Relaxed structures from a DFT study of Si on O's site in Sc2O3 (Ia-3)

They can include metastable forms and reference structures, such as a clean host or a free molecule. Learned potentials proposed many of the starting structures, and made any amorphous part.

A periodic cell (O47Sc32Si, charge -2), relaxed in r2SCAN with forces of up to 0.36 eV/Å left:
80
Lattice="0 0 -9.8336 0 9.8336 0 9.8336 0 0" pbc="T T T"
Sc 7.336 2.092 -9.787
Sc 2.45 2.833 -9.796
Sc 9.806 4.98 -9.767
Sc 7.357 7.033 -9.817
Sc 0.003 9.813 -9.819
O 3.534 1.29 -8.921
O 6.285 3.618 -8.854
O 1.379 6.245 -8.928
O 8.462 8.519 -8.933
O 8.898 1.395 -8.563
O 0.899 3.535 -8.557
O 3.996 8.398 -8.598
O 6.176 0.908 -8.481
O 3.644 3.974 -8.451
O 5.865 6.274 -8.532
O 1.309 8.855 -8.475
O 8.533 5.872 -8.377
Sc 4.946 2.45 -7.728
Sc 0.018 7.356 -7.71
Sc 2.149 4.985 -7.428
Sc 2.856 9.79 -7.423
Sc 7.67 9.776 -7.434
Sc 7.058 4.867 -7.318
Sc 0.031 2.419 -6.98
Sc 4.924 7.345 -7.038
O 1.338 0.884 -6.499
O 4.099 1.286 -6.281
O 3.669 5.851 -6.318
O 8.834 8.358 -6.261
O 6.189 8.836 -6.328
O 5.899 3.478 -6.178
O 8.6 3.946 -6.223
O 0.973 6.305 -6.194
O 1.601 3.689 -6.061
O 8.287 1.192 -6.031
O 6.334 6.172 -5.863
O 3.534 8.511 -5.868
Sc 2.612 2.17 -5.093
Sc 9.826 9.773 -5.05
Sc 4.969 4.891 -4.907
Sc 2.465 7.004 -4.924
Sc 7.399 7.674 -4.917
Sc 4.943 9.79 -4.917
Sc 7.513 2.715 -4.829
Sc 0.15 4.689 -4.802
O 6.33 1.253 -3.961
O 3.607 3.634 -4.013
O 8.482 6.191 -3.985
O 1.384 8.53 -4.017
Si 0.546 1.982 -3.904
O 3.665 0.933 -3.569
O 3.989 6.286 -3.627
O 5.87 8.405 -3.629
O 8.538 8.845 -3.556
O 6.197 3.975 -3.498
O 1.321 5.852 -3.503
O 8.745 3.642 -3.399
Sc 4.935 2.447 -2.83
Sc 0.003 7.372 -2.839
Sc 2.042 0.103 -2.566
Sc 2.792 4.841 -2.48
Sc 7.077 9.826 -2.468
Sc 7.687 4.999 -2.433
Sc 4.883 7.382 -2.12
Sc 9.747 2.571 -1.718
O 3.603 8.913 -1.45
O 6.153 5.895 -1.369
O 8.482 0.919 -1.284
O 5.842 1.39 -1.299
O 3.974 3.501 -1.294
O 1.295 4.096 -1.255
O 8.871 6.371 -1.267
O 0.928 8.475 -1.332
O 1.381 1.312 -0.892
O 3.507 6.192 -0.95
O 6.301 8.546 -0.941
O 8.312 3.744 -0.778
Sc 4.886 -0.001 -0.064
Sc 2.441 7.741 -0.072
Sc 4.912 4.917 -0.005

A periodic cell (O47Sc32Si), relaxed in r2SCAN with forces of up to 0.32 eV/Å left:
80
Lattice="0 0 -9.8336 0 9.8336 0 9.8336 0 0" pbc="T T T"
Sc 7.338 2.082 -9.786
Sc 2.484 2.835 -9.795
Sc 9.825 4.962 -9.774
Sc 9.824 9.788 -9.797
O 3.52 1.295 -8.892
O 6.302 3.619 -8.867
O 1.372 6.254 -8.924
O 8.457 8.503 -8.939
O 8.914 1.385 -8.568
O 0.921 3.522 -8.568
O 5.866 6.294 -8.553
O 3.971 8.429 -8.572
O 6.165 0.914 -8.478
O 3.662 3.992 -8.464
O 8.54 5.863 -8.404
O 1.289 8.885 -8.426
Sc 4.938 2.457 -7.735
Sc 9.829 7.361 -7.718
Sc 2.184 5.008 -7.454
Sc 7.633 9.753 -7.451
Sc 7.047 4.893 -7.355
Sc 2.817 9.82 -7.378
Sc 0.02 2.426 -6.979
Sc 4.916 7.366 -7.049
O 1.318 0.893 -6.283
O 8.582 3.965 -6.253
O 3.661 5.883 -6.3
O 6.162 8.853 -6.306
O 4.047 1.357 -6.248
O 5.876 3.502 -6.191
O 0.97 6.342 -6.196
O 8.804 8.356 -6.242
O 8.232 1.183 -6.069
O 1.619 3.727 -6.083
O 6.325 6.183 -5.876
O 3.516 8.544 -5.865
Sc 2.605 2.281 -5.067
Sc 9.714 9.741 -5.037
Sc 7.405 2.713 -4.937
Sc 0.132 4.855 -4.933
Sc 4.974 4.938 -4.903
Sc 2.474 7.053 -4.912
Sc 7.349 7.665 -4.902
Sc 4.901 9.81 -4.913
O 6.284 1.263 -3.968
Si 0.251 2.216 -4.028
O 3.608 3.673 -3.995
O 8.473 6.14 -3.992
O 1.359 8.631 -3.993
O 3.544 0.988 -3.574
O 3.986 6.315 -3.623
O 5.84 8.43 -3.623
O 8.95 3.46 -3.454
O 6.262 3.947 -3.528
O 1.315 5.882 -3.523
O 8.507 8.828 -3.544
Sc 4.925 2.457 -2.816
Sc 9.825 7.368 -2.822
Sc 2.098 0.022 -2.455
Sc 2.8 4.895 -2.459
Sc 7.043 9.83 -2.459
Sc 7.733 4.92 -2.44
Sc 4.909 7.373 -2.11
Sc 9.809 2.495 -1.665
O 6.207 5.855 -1.42
O 3.602 8.915 -1.439
O 8.496 0.9 -1.297
O 5.833 1.387 -1.298
O 3.986 3.525 -1.299
O 1.308 4.063 -1.287
O 8.886 6.326 -1.289
O 0.94 8.441 -1.305
O 1.422 1.27 -0.905
O 3.53 6.207 -0.937
O 6.29 8.539 -0.935
O 8.361 3.691 -0.818
Sc 4.886 0.004 -0.032
Sc 4.942 4.916 -0.019
Sc 7.367 7.016 -0.011
Sc 2.451 7.735 -0.027

A periodic cell (O47Sc32Si, charge +2), relaxed in r2SCAN with forces of up to 0.37 eV/Å left:
80
Lattice="0 0 -9.8336 0 9.8336 0 9.8336 0 0" pbc="T T T"
Sc 2.513 2.812 -9.781
Sc 0.006 4.954 -9.756
Sc 7.379 7.002 -9.83
O 8.502 8.494 -8.975
O 3.531 1.275 -8.89
O 6.327 3.606 -8.898
O 1.447 6.198 -8.86
O 8.923 1.37 -8.624
O 3.978 8.423 -8.553
O 6.192 0.906 -8.509
O 5.86 6.285 -8.546
O 0.978 3.528 -8.407
O 3.653 3.974 -8.415
O 8.558 5.853 -8.394
O 1.3 8.897 -8.43
Sc 4.977 2.439 -7.757
Sc 0.013 7.378 -7.751
Sc 7.622 9.708 -7.5
Sc 7.023 4.894 -7.371
Sc 2.144 4.955 -7.404
Sc 2.822 9.803 -7.38
Sc 9.728 2.382 -7.033
Sc 4.893 7.324 -7.038
O 4.1 1.323 -6.258
O 8.541 3.974 -6.258
O 3.631 5.814 -6.26
O 6.168 8.817 -6.336
O 1.331 0.972 -6.23
O 5.853 3.501 -6.2
O 0.982 6.3 -6.216
O 8.853 8.348 -6.247
O 8.159 1.152 -6.13
O 6.328 6.18 -5.861
O 3.521 8.525 -5.856
O 1.194 3.48 -5.421
Sc 9.725 9.768 -5.059
Sc 2.79 2.119 -4.987
Sc 7.363 2.694 -4.981
Sc 9.744 5.155 -4.962
Sc 4.992 4.927 -4.884
Sc 2.489 7.045 -4.884
Sc 7.335 7.709 -4.922
Sc 4.964 9.762 -4.926
Si 0.302 2.446 -4.322
O 6.312 1.245 -3.964
O 3.624 3.639 -3.981
O 1.364 8.652 -3.987
O 8.388 6.223 -3.92
O 3.618 0.942 -3.558
O 3.983 6.298 -3.61
O 5.861 8.412 -3.622
O 8.542 8.909 -3.568
O 9.096 3.562 -3.53
O 6.311 3.923 -3.516
O 1.27 5.915 -3.519
Sc 4.982 2.46 -2.78
Sc 9.832 7.423 -2.78
Sc 2.797 4.908 -2.453
Sc 7.048 9.815 -2.452
Sc 7.735 4.93 -2.398
Sc 2.175 9.795 -2.437
Sc 4.941 7.346 -2.102
Sc 0.038 2.519 -1.792
O 8.572 0.938 -1.405
O 6.221 5.827 -1.393
O 3.639 8.873 -1.422
O 5.866 1.368 -1.296
O 3.986 3.514 -1.286
O 1.322 4.031 -1.255
O 8.923 6.31 -1.257
O 0.987 8.429 -1.29
O 1.45 1.282 -0.984
O 8.445 3.658 -0.861
O 3.538 6.189 -0.94
O 6.315 8.521 -0.933
Sc 7.367 2.078 -0.002
Sc 4.93 4.904 0
Sc 2.488 7.706 -0.002
Sc 0.023 9.798 -0.009
Sc 4.913 9.815 -0.022

A periodic cell (O47Sc32Si, charge +4), relaxed in r2SCAN with forces of up to 0.14 eV/Å left:
80
Lattice="0 0 -9.8336 0 9.8336 0 9.8336 0 0" pbc="T T T"
Sc 4.917 0.02 -9.799
Sc 7.336 2.144 -9.83
Sc 0.016 4.936 -9.789
Sc 2.588 7.667 -9.73
Sc 0.068 0.102 -9.618
O 3.516 1.292 -8.913
O 6.351 3.638 -8.92
O 1.406 6.226 -8.905
O 8.482 8.604 -8.891
O 8.869 1.46 -8.559
O 0.971 3.526 -8.557
O 5.893 6.322 -8.56
O 6.206 0.954 -8.466
O 3.663 3.996 -8.458
O 4.007 8.434 -8.536
O 1.336 8.897 -8.465
O 8.562 5.881 -8.45
Sc 4.956 2.506 -7.761
Sc 0 7.346 -7.74
Sc 2.858 0.009 -7.387
Sc 7.68 0.013 -7.383
Sc 2.15 4.94 -7.396
Sc 7.054 4.925 -7.389
Sc 0.011 2.511 -7.032
Sc 4.947 7.353 -7.037
O 1.358 0.985 -6.256
O 4.049 1.407 -6.268
O 8.563 3.968 -6.32
O 3.664 5.864 -6.321
O 6.203 8.898 -6.311
O 5.887 3.533 -6.222
O 0.967 6.334 -6.224
O 8.869 8.395 -6.207
O 8.498 1.247 -5.865
O 1.421 3.653 -5.888
O 6.349 6.219 -5.872
O 3.526 8.561 -5.879
Sc 0.085 9.725 -5.16
Sc 2.662 2.24 -5.108
Sc 0.022 4.922 -4.985
Sc 4.917 9.824 -4.975
Sc 7.396 2.778 -4.939
Sc 4.972 4.944 -4.937
Sc 2.504 7.023 -4.946
Sc 7.331 7.7 -4.945
O 6.246 1.293 -3.999
O 3.578 3.674 -4.013
O 8.458 6.219 -3.99
O 1.397 8.557 -3.973
O 8.989 3.499 -3.661
O 3.509 1.038 -3.61
O 1.333 5.81 -3.569
O 4.008 6.32 -3.635
O 5.818 8.447 -3.646
O 6.262 3.972 -3.545
O 8.52 8.94 -3.436
Sc 0.037 7.161 -2.859
Sc 4.928 2.53 -2.835
Sc 2.283 -0.001 -2.467
Sc 6.764 0.001 -2.464
Si 9.534 0.075 -2.541
Sc 2.867 4.938 -2.473
Sc 7.725 4.92 -2.47
Sc 0.055 2.692 -2.062
Sc 4.933 7.325 -2.105
O 8.526 0.871 -1.486
O 0.495 8.791 -1.537
O 1.331 4.073 -1.376
O 6.251 5.867 -1.405
O 3.563 8.845 -1.359
O 5.818 1.404 -1.294
O 4.008 3.551 -1.312
O 8.95 6.298 -1.294
O 1.405 1.349 -1.042
O 8.474 3.606 -0.958
O 3.56 6.208 -0.93
O 6.258 8.55 -0.934
Sc 2.505 2.842 -0.012
Sc 4.959 4.928 -0.006
Sc 7.401 7.063 -0.008

A periodic cell (O47Sc32Si, charge -1, atomic moments summing to 0.7 μB), relaxed in r2SCAN:
80
Lattice="0 0 -9.8336 0 9.8336 0 9.8336 0 0" pbc="T T T"
Sc 7.323 2.086 -9.786
Sc 2.481 2.841 -9.792
Sc 9.819 4.985 -9.773
Sc 9.825 9.788 -9.799
O 3.527 1.296 -8.902
O 6.292 3.621 -8.857
O 1.375 6.253 -8.923
O 8.454 8.508 -8.931
O 8.902 1.394 -8.573
O 0.907 3.53 -8.575
O 5.865 6.29 -8.55
O 3.979 8.419 -8.587
O 6.166 0.91 -8.475
O 3.656 3.99 -8.461
O 8.537 5.873 -8.392
O 1.297 8.869 -8.449
Sc 4.932 2.454 -7.724
Sc 0.005 7.368 -7.704
Sc 2.171 4.997 -7.443
Sc 2.829 9.815 -7.396
Sc 7.655 9.767 -7.436
Sc 7.05 4.889 -7.342
Sc 0.021 2.434 -7
Sc 4.92 7.364 -7.046
O 1.308 0.898 -6.406
O 4.056 1.333 -6.254
O 3.665 5.877 -6.312
O 6.175 8.852 -6.315
O 5.887 3.495 -6.189
O 8.589 3.962 -6.245
O 0.973 6.326 -6.194
O 8.823 8.369 -6.245
O 8.255 1.205 -6.055
O 1.603 3.707 -6.087
O 6.327 6.183 -5.872
O 3.522 8.535 -5.868
Sc 2.549 2.202 -5.051
Sc 9.769 9.792 -5.029
Sc 7.435 2.72 -4.904
Sc 0.151 4.803 -4.897
Sc 4.96 4.914 -4.911
Sc 2.47 7.041 -4.915
Sc 7.377 7.675 -4.912
Sc 4.912 9.81 -4.915
O 6.301 1.263 -3.97
O 3.603 3.651 -4.008
O 8.476 6.153 -3.992
O 1.369 8.586 -4.002
Si 0.302 2.191 -3.935
O 3.594 0.966 -3.559
O 3.986 6.302 -3.63
O 5.854 8.424 -3.628
O 6.242 3.961 -3.523
O 1.318 5.874 -3.515
O 8.522 8.84 -3.544
O 8.886 3.498 -3.446
Sc 4.923 2.454 -2.831
Sc 9.829 7.372 -2.836
Sc 2.061 0.062 -2.501
Sc 2.794 4.867 -2.478
Sc 7.055 9.832 -2.464
Sc 7.722 4.937 -2.445
Sc 4.897 7.378 -2.12
Sc 9.789 2.522 -1.615
O 6.193 5.868 -1.409
O 3.597 8.915 -1.45
O 8.485 0.9 -1.28
O 5.834 1.39 -1.303
O 3.983 3.515 -1.301
O 1.307 4.084 -1.266
O 8.879 6.343 -1.286
O 0.926 8.456 -1.317
O 1.412 1.281 -0.88
O 3.523 6.203 -0.945
O 6.29 8.542 -0.938
O 8.329 3.722 -0.796
Sc 2.445 7.739 -0.051
Sc 4.881 0.004 -0.049
Sc 4.932 4.917 -0.02
Sc 7.362 7.022 -0.006

A periodic cell (O47Sc32Si, charge +1, atomic moments summing to 0.6 μB), relaxed in r2SCAN with forces of up to 0.43 eV/Å left:
80
Lattice="0 0 -9.8336 0 9.8336 0 9.8336 0 0" pbc="T T T"
Sc 7.337 2.087 -9.812
Sc 2.499 2.836 -9.788
Sc 0.001 4.977 -9.767
Sc 9.828 9.799 -9.819
O 8.463 8.509 -8.962
O 3.526 1.292 -8.899
O 6.301 3.62 -8.883
O 1.401 6.228 -8.886
O 8.909 1.389 -8.598
O 5.859 6.296 -8.555
O 3.971 8.428 -8.576
O 6.168 0.917 -8.497
O 0.931 3.524 -8.523
O 3.644 3.988 -8.431
O 8.54 5.863 -8.407
O 1.289 8.891 -8.442
Sc 9.831 7.377 -7.755
Sc 4.945 2.454 -7.75
Sc 7.621 9.748 -7.476
Sc 2.136 4.949 -7.391
Sc 7.03 4.9 -7.37
Sc 2.816 9.816 -7.395
Sc 4.894 7.352 -7.052
Sc 9.807 2.417 -7.001
O 1.318 0.914 -6.3
O 4.049 1.358 -6.255
O 3.633 5.859 -6.284
O 8.799 8.347 -6.268
O 6.152 8.847 -6.324
O 5.857 3.507 -6.198
O 8.554 3.966 -6.25
O 0.955 6.369 -6.205
O 8.211 1.181 -6.094
O 1.456 3.701 -5.897
O 6.313 6.186 -5.877
O 3.51 8.543 -5.871
Sc 2.65 2.222 -5.054
Sc 9.722 9.713 -5.092
Sc 7.362 2.717 -4.971
Sc 0.03 5.032 -4.977
Sc 4.967 4.94 -4.899
Sc 2.481 7.06 -4.903
Sc 7.324 7.691 -4.92
Sc 4.911 9.801 -4.924
Si 0.231 2.195 -4.052
O 6.284 1.262 -3.978
O 3.602 3.662 -3.993
O 8.435 6.171 -3.978
O 1.359 8.649 -3.994
O 3.551 0.983 -3.582
O 3.981 6.315 -3.623
O 5.838 8.433 -3.63
O 8.518 8.863 -3.572
O 9.045 3.482 -3.514
O 6.285 3.938 -3.531
O 1.29 5.899 -3.529
Sc 4.935 2.462 -2.811
Sc 9.822 7.401 -2.807
Sc 2.798 4.91 -2.462
Sc 7.041 9.831 -2.467
Sc 2.125 0.007 -2.445
Sc 7.726 4.932 -2.425
Sc 4.917 7.37 -2.112
Sc 0.005 2.521 -1.67
O 6.207 5.845 -1.415
O 3.61 8.904 -1.44
O 8.521 0.925 -1.346
O 5.839 1.383 -1.308
O 3.985 3.528 -1.296
O 1.315 4.063 -1.28
O 8.896 6.328 -1.285
O 0.953 8.442 -1.304
O 1.434 1.278 -0.919
O 3.53 6.205 -0.946
O 6.296 8.537 -0.946
O 8.38 3.694 -0.843
Sc 4.924 4.919 -0.008
Sc 7.365 7.016 -0.014
Sc 2.46 7.718 -0.018
Sc 4.892 9.832 -0.038

A periodic cell (O47Sc32Si, charge +3, atomic moments summing to 0.5 μB), relaxed in r2SCAN with forces of up to 0.28 eV/Å left:
80
Lattice="0 0 -9.8336 0 9.8336 0 9.8336 0 0" pbc="T T T"
Sc 4.899 0.024 -9.806
Sc 0.007 4.916 -9.806
Sc 2.563 7.69 -9.76
Sc 0.067 0.105 -9.597
O 3.511 1.299 -8.911
O 6.347 3.637 -8.926
O 1.394 6.231 -8.915
O 8.469 8.6 -8.876
O 0.971 3.531 -8.559
O 5.889 6.324 -8.565
O 6.203 0.952 -8.465
O 8.865 1.469 -8.548
O 3.662 4 -8.464
O 8.557 5.884 -8.456
O 3.995 8.431 -8.548
O 1.333 8.889 -8.46
Sc 4.942 2.495 -7.747
Sc 9.83 7.353 -7.73
Sc 2.859 0.021 -7.376
Sc 7.69 0.02 -7.372
Sc 7.051 4.926 -7.397
Sc 2.149 4.95 -7.405
Sc 0.022 2.515 -7.033
Sc 4.947 7.364 -7.041
O 1.346 0.982 -6.307
O 4.033 1.396 -6.255
O 8.568 3.982 -6.336
O 3.664 5.873 -6.327
O 6.22 8.889 -6.321
O 5.887 3.539 -6.23
O 0.968 6.338 -6.223
O 8.896 8.429 -6.181
O 8.497 1.27 -5.862
O 1.434 3.665 -5.908
O 6.352 6.221 -5.878
O 3.535 8.562 -5.877
Sc 0.097 9.795 -5.108
Sc 4.929 0.014 -4.982
Sc 2.586 2.232 -5.013
Sc 0.035 4.904 -4.984
Sc 7.401 2.797 -4.944
Sc 4.968 4.945 -4.943
Sc 2.503 7.035 -4.947
Sc 7.346 7.701 -4.943
O 6.302 1.295 -4
O 3.6 3.671 -4.013
O 8.47 6.211 -3.999
O 1.395 8.564 -3.968
O 8.947 3.516 -3.675
O 5.824 8.438 -3.653
O 3.654 0.992 -3.586
O 6.256 3.986 -3.554
O 1.337 5.808 -3.572
O 3.999 6.317 -3.64
O 8.498 8.89 -3.391
Sc 0.04 7.154 -2.857
Sc 4.949 2.524 -2.839
Si 9.508 0.025 -2.492
Sc 2.254 0.09 -2.517
Sc 2.863 4.91 -2.484
Sc 7.732 4.903 -2.47
Sc 6.755 9.824 -2.46
Sc 0.13 2.643 -2.159
Sc 4.908 7.337 -2.111
O 0.493 8.755 -1.495
O 8.504 0.825 -1.442
O 1.334 4.072 -1.37
O 6.242 5.87 -1.414
O 3.535 8.872 -1.378
O 5.824 1.405 -1.291
O 4.013 3.544 -1.311
O 8.941 6.286 -1.3
O 1.387 1.34 -0.998
O 8.499 3.578 -0.992
O 3.548 6.21 -0.937
O 6.236 8.545 -0.927
Sc 7.348 2.145 -0.004
Sc 2.498 2.846 -0.013
Sc 4.956 4.931 -0.015
Sc 7.396 7.061 -0.015

A periodic cell (O47Sc32Si, charge +6), relaxed in r2SCAN with forces of up to 0.21 eV/Å left:
80
Lattice="0 0 -9.8336 0 9.8336 0 9.8336 0 0" pbc="T T T"
Sc 4.928 0.026 -9.795
Sc 7.335 2.194 -9.779
Sc 0.009 4.924 -9.764
Sc 4.978 4.967 -9.812
Sc 7.386 7.054 -9.807
Sc 2.603 2.958 -9.729
Sc 2.569 7.686 -9.722
Sc 9.775 9.816 -9.44
O 3.398 1.271 -8.995
O 6.343 3.659 -8.878
O 1.404 6.21 -8.892
O 8.426 8.585 -8.812
O 8.861 1.456 -8.506
O 0.982 3.516 -8.531
O 5.895 6.344 -8.532
O 3.992 8.455 -8.516
O 6.174 0.98 -8.427
O 3.676 4.019 -8.42
O 8.564 5.86 -8.438
O 1.304 8.858 -8.385
Sc 4.96 2.517 -7.711
Sc 9.828 7.297 -7.682
Sc 2.845 0.002 -7.352
Sc 2.136 4.938 -7.357
Sc 7.045 4.94 -7.363
Sc 7.636 0.047 -7.308
Sc 0.018 2.515 -6.995
Sc 4.932 7.361 -7.019
O 4.01 1.419 -6.261
O 8.557 3.975 -6.32
O 3.66 5.856 -6.314
O 6.199 8.889 -6.302
O 1.35 0.976 -6.242
O 5.87 3.539 -6.202
O 0.964 6.311 -6.204
O 8.859 8.406 -6.172
O 8.493 1.259 -5.813
O 1.41 3.648 -5.839
O 6.338 6.221 -5.837
O 3.53 8.573 -5.803
Sc 0.069 9.741 -5.162
Sc 4.975 0.037 -4.986
Sc 2.619 2.22 -5.03
Sc 0 4.934 -4.99
Sc 2.521 6.966 -4.956
Sc 7.367 2.814 -4.941
Sc 4.952 4.94 -4.911
Sc 7.321 7.687 -4.936
O 6.308 1.311 -3.972
O 3.578 3.656 -3.968
O 8.478 6.279 -3.95
O 1.359 8.442 -4.005
O 8.898 3.588 -3.679
O 3.64 1.018 -3.602
O 3.994 6.33 -3.604
O 5.869 8.475 -3.617
O 6.24 4.006 -3.529
O 1.319 5.747 -3.523
O 8.653 9.047 -3.338
O 0.77 1.08 -3.184
Sc 4.967 2.536 -2.797
Sc 0.074 7.129 -2.833
Sc 2.478 9.563 -2.769
Sc 7.676 4.984 -2.463
Sc 6.815 0.019 -2.448
Si 9.64 0.042 -2.37
Sc 2.876 4.909 -2.445
Sc 9.768 2.801 -2.171
Sc 4.958 7.33 -2.085
O 8.731 0.948 -1.386
O 1.359 3.869 -1.354
O 6.25 5.896 -1.363
O 3.611 8.841 -1.36
O 0.748 8.932 -1.43
O 5.901 1.415 -1.267
O 4.05 3.564 -1.264
O 8.984 6.343 -1.255
O 8.422 3.664 -0.969
O 3.547 6.212 -0.908
O 6.301 8.575 -0.914

A periodic cell (O47Sc32Si, charge +5, atomic moments summing to 0.4 μB), relaxed in r2SCAN with forces of up to 0.13 eV/Å left:
80
Lattice="0 0 -9.8336 0 9.8336 0 9.8336 0 0" pbc="T T T"
Sc 4.928 0.025 -9.782
Sc 7.327 2.182 -9.784
Sc 2.563 2.903 -9.767
Sc 0.021 4.936 -9.76
Sc 4.968 4.951 -9.811
Sc 7.396 7.061 -9.81
Sc 2.594 7.673 -9.704
Sc 0.009 0.056 -9.478
O 3.478 1.288 -8.928
O 6.343 3.656 -8.881
O 1.414 6.22 -8.883
O 8.464 8.603 -8.842
O 8.854 1.476 -8.513
O 0.98 3.526 -8.528
O 5.898 6.336 -8.531
O 4.012 8.446 -8.511
O 6.192 0.97 -8.427
O 3.668 4.009 -8.429
O 8.568 5.878 -8.429
O 1.332 8.874 -8.411
Sc 4.952 2.512 -7.721
Sc 0.008 7.324 -7.696
Sc 2.865 0.009 -7.357
Sc 2.148 4.936 -7.363
Sc 7.054 4.935 -7.362
Sc 7.663 0.034 -7.329
Sc 0.018 2.519 -6.999
Sc 4.947 7.358 -7.011
O 1.354 0.977 -6.266
O 8.564 3.978 -6.305
O 3.671 5.857 -6.307
O 6.21 8.894 -6.297
O 4.025 1.421 -6.242
O 5.888 3.534 -6.199
O 0.976 6.325 -6.2
O 8.868 8.399 -6.176
O 8.502 1.256 -5.823
O 1.419 3.646 -5.844
O 6.35 6.218 -5.836
O 3.538 8.566 -5.831
Sc 0.092 9.74 -5.161
Sc 4.955 0.018 -4.974
Sc 2.621 2.212 -5.039
Sc 0.018 4.932 -4.977
Sc 7.39 2.805 -4.923
Sc 4.964 4.932 -4.913
Sc 2.526 6.992 -4.936
Sc 7.333 7.694 -4.929
O 6.291 1.305 -3.975
O 3.575 3.654 -3.978
O 8.483 6.263 -3.954
O 1.394 8.479 -3.966
O 3.612 1.017 -3.594
O 8.939 3.57 -3.648
O 4.014 6.316 -3.609
O 5.854 8.461 -3.621
O 6.253 3.995 -3.521
O 1.339 5.767 -3.534
O 8.596 9.002 -3.374
O 0.626 1.06 -3.287
Sc 4.954 2.535 -2.805
Sc 0.081 7.137 -2.836
Sc 2.402 9.691 -2.624
Sc 7.705 4.96 -2.452
Sc 6.779 0.016 -2.445
Si 9.552 0.03 -2.405
Sc 2.886 4.92 -2.445
Sc 9.826 2.767 -2.107
Sc 4.951 7.326 -2.086
O 0.63 8.886 -1.47
O 8.624 0.915 -1.426
O 6.256 5.887 -1.368
O 5.864 1.415 -1.268
O 4.034 3.554 -1.274
O 1.352 3.975 -1.348
O 8.98 6.332 -1.259
O 3.596 8.837 -1.342
O 8.446 3.646 -0.943
O 3.558 6.21 -0.907
O 6.286 8.566 -0.912

A periodic cell (O47Sc32Si, charge +4), relaxed in r2SCAN with forces of up to 0.24 eV/Å left:
80
Lattice="0 0 -9.8336 0 9.8336 0 9.8336 0 0" pbc="T T T"
Sc 7.324 2.081 -9.82
Sc 9.831 4.962 -9.803
Sc 0.033 9.782 -9.823
O 3.537 1.281 -8.918
O 6.308 3.609 -8.907
O 1.426 6.217 -8.906
O 8.445 8.518 -8.937
O 5.856 6.301 -8.565
O 3.999 8.427 -8.561
O 6.203 0.902 -8.467
O 3.646 3.982 -8.46
O 8.851 1.329 -8.443
O 1.006 3.557 -8.445
O 8.559 5.859 -8.426
O 1.295 8.885 -8.423
Sc 4.937 2.453 -7.777
Sc 0.009 7.358 -7.769
Sc 2.191 5.023 -7.487
Sc 7.658 9.69 -7.515
Sc 7.013 4.918 -7.403
Sc 2.845 9.802 -7.403
Sc 9.818 2.471 -7.143
Sc 4.928 7.359 -7.043
O 1.363 0.943 -6.254
O 4.094 1.336 -6.257
O 8.509 3.949 -6.318
O 3.636 5.843 -6.303
O 8.869 8.424 -6.261
O 6.218 8.879 -6.309
O 5.798 3.538 -6.225
O 0.962 6.281 -6.237
O 6.328 6.2 -5.868
O 3.528 8.522 -5.866
O 8.841 1.515 -5.365
O 1.048 3.36 -5.382
Sc 2.745 2.084 -5.013
Sc 9.734 5.122 -4.98
Sc 0.116 9.543 -5.033
Sc 7.192 2.842 -4.948
Sc 4.935 4.963 -4.909
Sc 2.512 7.007 -4.9
Sc 7.34 7.708 -4.902
Sc 4.939 9.758 -4.917
Si 0.132 2.329 -4.401
O 6.295 1.273 -4.021
O 3.562 3.637 -4.02
O 8.39 6.185 -3.926
O 1.465 8.564 -3.926
O 3.567 0.955 -3.555
O 8.982 3.417 -3.593
O 1.254 5.864 -3.552
O 3.977 6.303 -3.623
O 5.883 8.429 -3.625
O 8.608 8.876 -3.566
O 6.251 3.961 -3.526
Sc 4.929 2.453 -2.786
Sc 0.01 7.366 -2.747
Sc 2.788 4.914 -2.466
Sc 7.069 9.821 -2.471
Sc 7.705 4.93 -2.394
Sc 2.187 9.773 -2.39
Sc 4.94 7.355 -2.116
Sc 9.818 2.486 -1.798
O 6.218 5.838 -1.407
O 3.649 8.878 -1.411
O 8.557 0.927 -1.326
O 5.873 1.376 -1.313
O 3.976 3.519 -1.311
O 1.293 3.994 -1.315
O 8.903 6.295 -1.267
O 0.968 8.43 -1.261
O 1.413 1.275 -0.977
O 3.534 6.193 -0.956
O 6.329 8.535 -0.96
O 8.438 3.637 -0.866
Sc 2.523 2.809 0
Sc 4.928 4.914 -0.021
Sc 7.356 7.008 -0.012
Sc 2.509 7.711 -0.003
Sc 4.931 9.812 -0.025
